| compound | symmetry | system | expt. | functional | remark | result |
|---|---|---|---|---|---|---|
| GeTiO3 | R-3 | - | - | DFT (PBE) | - | calculated band gap 1.46 eV |
| cubic strontium zirconate | Pm-3m | - | SrZrO3 (Pnma): volume = 13.79 Å³/atom (diffraction) | PET-OMAD-S (machine-learned potential) | - | atomic volume 14.1 Å3/atom |
| SrLa | - | slab model of the (11-20) surface, ca. 12 Å thick, outermost strontium exchanged for barium | - | DFT (PBEsol) | - | DOS near E_F (about ±0.2 eV) 2.066 states/eV per atom |
| Fe2Co4Ni | C2/m | - | - | DFT (PBEsol) | - | DOS near E_F (about ±0.2 eV) 1.003 states/eV per atom; spin polarization around the Fermi energy -62.27 %; largest single-site spin moment (m_max) 2.501 μ_B |
| NaCl-type scandium bismuthide | - | (001) surface plane, 8.9 Å thick film | - | BLYP | - | DOS near E_F (about ±0.2 eV) 0.172 states/eV per atom |
| Ca3SSe2 | P-6m2 | - | - | HSE06@PBE | - | calculated band gap 3.31 eV |
| B32 LiCd | - | (111) surface plane, 3.9 Å thick film | - | PET-MAD-S 1.6 (machine-learned potential) | - | surface energy σ 0.56 J m-2 |
| Ge6Si | P-1 | Bi substituting for Ge (site 1 of 6), 1 in 24 | - | DFT (r2SCAN) | doubtful: it includes the strain energy of another functional's geometry | ΔE_sub 1.48 eV |
| Gd2O3 | - | (0001) film, about 12 Å thick | - | WC | - | largest single-site spin moment (m_max) 6.882 μ_B |
| NbWAl6 | Cmmm | Sn substituting for Al (site 1 of 3), 1 in 24 | - | rev-vdW-DF2 | doubtful: it includes the strain energy of another functional's geometry | ΔE_sub 2.15 eV |
| In2Ga4AsSb5 | Pm | point defect Sn(Sb) (site 4 of 5), 20% Sn substitution | - | DFT (r2SCAN) | - | unit cell dimension a 7.542 Å; lattice parameter b 4.324 Å; c-axis lattice parameter 10.94 Å; average distance from the dopant site to its 4 nearest neighbors 2.750 Å; lattice volume change on a per-atom basis -0.584 % |
| TiWSi4 | F222 | - | - | rev-vdW-DF2 | - | calculated band gap 0.00 eV |
| W2MoGeSi5 | Cm | (010) surface, 6.8 Å film | - | DFT (r2SCAN) | - | average nearest-neighbour interatomic distance 2.533 Å; distance between the top and bottom atomic planes of the slab 5.008 Å; separation of the closest pair of atoms 2.496 Å |
| Ge2Si | F222 | As substituting for Ge (next to 4 Si), under -1% of biaxial strain in the (110) plane ({100} on the underlying cubic axes), 12.5% As | - | GFN1-xTB (tight binding) | - | calculated max. energy gap near E_F 0.209 eV; calculated E_LUMO − E_HOMO 0.000 eV |
| face-centered cubic palladium | - | (111) surface plane, 6.7 Å thick film | - | DFT (PBE) | - | DOS near E_F (about ±0.2 eV) 2.541 states/eV per atom |
| ordered Y5Ge1.5Si1.5 | P-62m | neutral point defect Y(i), supercell size: 32 atoms | - | DFT (PBE) | - | DOS near E_F (about ±0.4 eV) 0.782 states/eV per atom |